At the r2SCAN+rVV10 level, Ca2SnO4 (Pbam, orthorhombic) (temperature: 300) shows a r2SCAN BTE lattice thermal conductivity along c at 300 K of 18.54 W m-1 K-1.
At the r2SCAN+rVV10 level, WS2 (P6_3/mmc, hexagonal) (temperature: 300) shows a r2SCAN BTE lattice thermal conductivity along c at 300 K of 3.87 W m-1 K-1. In the lab, WS2 (P63/mmc) shows a thermal conductivity of 1.7 W/(m K) (along c, 295 K).